| Formula | Symmetry | System | Functional | Result | experiment |
|---|---|---|---|---|---|
| trigonal In2AlN3 | P-3m1 | - | DFT (PBE) | single-crystal elastic constant C33 395.4 GPa; single-crystal elastic constant C44 100.8 GPa | - |
| trigonal Zn3H4O5 | P-3m1 | - | rev-vdW-DF2 | single-crystal elastic constant C33 80.27 GPa; single-crystal elastic constant C44 21.66 GPa; Poisson's ratio νH in the Hill approximation 0.298 | - |
| anti-Ruddlesden–Popper Ca4As2O | I4/mmm | - | r2SCAN+rVV10 | single-crystal elastic constant C33 123.2 GPa; single-crystal elastic constant C44 42.08 GPa; Poisson's ratio νH in the Hill approximation 0.206; longitudinal wave speed cL in a polycrystal 6.053 km/s; transverse acoustic velocity vT in polycrystalline form 3.685 km/s; ΘD (elastic) 430.1 K | - |
| trigonal HfSi4C5 | P3m1 | - | GFN1-xTB (tight binding) | single-crystal elastic constant C33 345.9 GPa; single-crystal elastic constant C44 8.37 GPa | - |
| ScNO4 | I41/amd | - | DFT (LDA) | single-crystal elastic constant C33 528.8 GPa; single-crystal elastic constant C44 87.97 GPa; Poisson's ratio νH in the Hill approximation 0.296; longitudinal wave speed cL in a polycrystal 8.274 km/s; transverse acoustic velocity vT in polycrystalline form 4.453 km/s; ΘD (elastic) 709.0 K | - |
| tetragonal ScInN2 | P4/mmm | - | DFT (PBEsol) | single-crystal elastic constant C33 305.3 GPa; single-crystal elastic constant C44 129.5 GPa | - |
| hexagonal CaY6Li | P-6m2 | - | DFT (PBE) | single-crystal elastic constant C33 60.16 GPa; single-crystal elastic constant C44 9.45 GPa | - |
| rhombohedral TaNb3C4 | R-3m | - | DFT (PBEsol) | single-crystal elastic constant C33 563.9 GPa; single-crystal elastic constant C44 261.1 GPa; Poisson's ratio νH in the Hill approximation 0.224; longitudinal wave speed cL in a polycrystal 8.051 km/s; transverse acoustic velocity vT in polycrystalline form 4.804 km/s; ΘD (elastic) 711.9 K | - |
| MgCdSe2 | R-3m | on the lattice of MgZnSe2 | DFT (PBEsol) | single-crystal elastic constant C33 153.8 GPa; single-crystal elastic constant C44 58.11 GPa | - |
| hexagonal Au2BiSn | P-6m2 | - | DFT (PBEsol) | single-crystal elastic constant C33 158.4 GPa; single-crystal elastic constant C44 24.81 GPa; direction-averaged Drude plasma frequency 7.198 eV; Drude ħω_p (ab-plane component) 7.507 eV; free-carrier plasma energy in the c direction 6.535 eV; direction-averaged resistivity scaling figure of merit (ρ0λ) 10.92 10⁻¹⁶ Ω m² | - |
| tetragonal NaLiSe | P4/nmm | - | DFT (LDA) | single-crystal elastic constant C33 61.76 GPa; single-crystal elastic constant C44 21.46 GPa; Poisson's ratio νH in the Hill approximation 0.237; longitudinal wave speed cL in a polycrystal 4.523 km/s; transverse acoustic velocity vT in polycrystalline form 2.656 km/s; ΘD (elastic) 319.1 K | - |
| rhombohedral CdPtH6 | R-3 | - | DFT (PBE) | single-crystal elastic constant C33 75.58 GPa; single-crystal elastic constant C44 12.58 GPa; Poisson's ratio νH in the Hill approximation 0.277; longitudinal wave speed cL in a polycrystal 2.644 km/s; transverse acoustic velocity vT in polycrystalline form 1.468 km/s; ΘD (elastic) 229.2 K | - |
| tetragonal SnSiO4 | I-4 | - | optB88-vdW | single-crystal elastic constant C33 35.38 GPa; single-crystal elastic constant C44 13.44 GPa; Poisson's ratio νH in the Hill approximation 0.330; longitudinal wave speed cL in a polycrystal 3.356 km/s; transverse acoustic velocity vT in polycrystalline form 1.692 km/s; ΘD (elastic) 221.7 K | - |
| wurtzite cadmium telluride | P6_3mc | started as Cmc21 | DFT (r2SCAN) | single-crystal elastic constant C33 69.96 GPa; single-crystal elastic constant C44 11.36 GPa; energy relative to wurtzite 0.00 meV per atom; Poisson's ratio νH in the Hill approximation 0.348; longitudinal wave speed cL in a polycrystal 3.223 km/s; transverse acoustic velocity vT in polycrystalline form 1.554 km/s | CdTe (F-43m): longitudinal speed of sound = 3.08 km/s; CdTe (zincblende, F-43m): Poisson's ratio = 0.41, transverse speed of sound = 1.7 km/s (300 K) |
| tetragonal Th2GaH4 | I4/mcm | - | DFT (r2SCAN) | single-crystal elastic constant C33 214.6 GPa; single-crystal elastic constant C44 64.07 GPa; Poisson's ratio νH in the Hill approximation 0.234; longitudinal wave speed cL in a polycrystal 4.503 km/s; transverse acoustic velocity vT in polycrystalline form 2.655 km/s; ΘD (elastic) 369.7 K | - |
| rutile vanadium dioxide | - | - | DFT (LDA) | single-crystal elastic constant C33 456.2 GPa; single-crystal elastic constant C44 141.7 GPa; Poisson's ratio νH in the Hill approximation 0.307 | - |
| trigonal Al2AsSb | P3m1 | - | DFT (PBE) | single-crystal elastic constant C33 120.9 GPa; single-crystal elastic constant C44 26.23 GPa; Poisson's ratio νH in the Hill approximation 0.259; empirically estimated Vickers hardness 4.856 GPa; longitudinal wave speed cL in a polycrystal 5.050 km/s; transverse acoustic velocity vT in polycrystalline form 2.878 km/s | - |
| BAlAs2 | P-4m2 | - | DFT (PBEsol) | single-crystal elastic constant C33 188.9 GPa; single-crystal elastic constant C44 72.40 GPa | - |
| hexagonal ReSSe | P-6m2 | - | PBE+D3(BJ) | single-crystal elastic constant C33 72.21 GPa; single-crystal elastic constant C44 26.02 GPa | - |
| chalcopyrite copper gallium telluride | - | - | WC | single-crystal elastic constant C33 78.70 GPa; single-crystal elastic constant C44 35.14 GPa; Poisson's ratio νH in the Hill approximation 0.300; longitudinal wave speed cL in a polycrystal 3.917 km/s; transverse acoustic velocity vT in polycrystalline form 2.093 km/s; ΘD (elastic) 230.4 K | longitudinal speed of sound = 3.985 km/s (polycrystal, ultrasonic pulse-echo), transverse speed of sound = 2.12 km/s (by ultrasonic pulses), Debye temperature = 183 K (chalcopyrite) |
| hexagonal WMoTe4 | P-6m2 | - | rev-vdW-DF2 | single-crystal elastic constant C33 46.99 GPa; single-crystal elastic constant C44 20.90 GPa; Poisson's ratio νH in the Hill approximation 0.185 | - |
| ThCu2Si2 | P4/nmm | - | DFT (PBEsol) | single-crystal elastic constant C33 192.9 GPa; single-crystal elastic constant C44 93.89 GPa; Poisson's ratio νH in the Hill approximation 0.287; longitudinal wave speed cL in a polycrystal 5.238 km/s; transverse acoustic velocity vT in polycrystalline form 2.861 km/s; ΘD (elastic) 375.4 K | - |
| anatase HfO2 | I41/amd | - | PW91 | single-crystal elastic constant C33 226.7 GPa; single-crystal elastic constant C44 18.77 GPa; Poisson's ratio νH in the Hill approximation 0.393; longitudinal wave speed cL in a polycrystal 5.421 km/s; transverse acoustic velocity vT in polycrystalline form 2.274 km/s; ΘD (elastic) 315.7 K | HfO2 (P21/c): Debye temperature = 484 K (polycrystal, from elastic constants, from sonic-resonance elastic moduli); HfO2 (phase not stated): Poisson's ratio = 0.2 |
| 2H-tungsten ditelluride | - | - | optB88-vdW | single-crystal elastic constant C33 40.67 GPa; single-crystal elastic constant C44 13.95 GPa; Poisson's ratio νH in the Hill approximation 0.212 | - |
| rhombohedral PbSnS3 | R3m | - | DFT (LDA) | single-crystal elastic constant C33 39.82 GPa; single-crystal elastic constant C44 16.77 GPa | - |
| hexagonal Au2CuSn3 | P6_3/mcm | - | DFT (PBE) | single-crystal elastic constant C33 151.4 GPa; single-crystal elastic constant C44 30.25 GPa | - |
| Cu2AlGaO4 | P-3m1 | - | DFT (PBEsol) | single-crystal elastic constant C33 538.8 GPa; single-crystal elastic constant C44 33.46 GPa; Poisson's ratio νH in the Hill approximation 0.321; longitudinal wave speed cL in a polycrystal 6.845 km/s; transverse acoustic velocity vT in polycrystalline form 3.512 km/s; ΘD (elastic) 536.0 K | - |
| trigonal TiSnS3Se | P3m1 | - | r2SCAN+rVV10 | single-crystal elastic constant C33 32.51 GPa; single-crystal elastic constant C44 9.86 GPa; Poisson's ratio νH in the Hill approximation 0.234 | - |
| tetragonal SrAl2Ag | P4/mmm | - | DFT (PBEsol) | single-crystal elastic constant C33 108.2 GPa; single-crystal elastic constant C44 47.18 GPa; Poisson's ratio νH in the Hill approximation 0.284 | - |
| CuAu-ordered InGaP2 | P-4m2 | - | DFT (PBE) | single-crystal elastic constant C33 104.5 GPa; single-crystal elastic constant C44 50.16 GPa; Poisson's ratio νH in the Hill approximation 0.255; empirically estimated Vickers hardness 5.912 GPa; longitudinal wave speed cL in a polycrystal 5.233 km/s; transverse acoustic velocity vT in polycrystalline form 3.001 km/s | - |
| rhombohedral InBP2 | R3m | - | DFT (r2SCAN) | single-crystal elastic constant C33 256.5 GPa; single-crystal elastic constant C44 51.10 GPa; Poisson's ratio νH in the Hill approximation 0.259; empirically estimated Vickers hardness 7.755 GPa; longitudinal wave speed cL in a polycrystal 6.082 km/s; transverse acoustic velocity vT in polycrystalline form 3.471 km/s | - |
| GaAlAsSb | P3m1 | - | DFT (PBEsol) | single-crystal elastic constant C33 127.8 GPa; single-crystal elastic constant C44 27.05 GPa | - |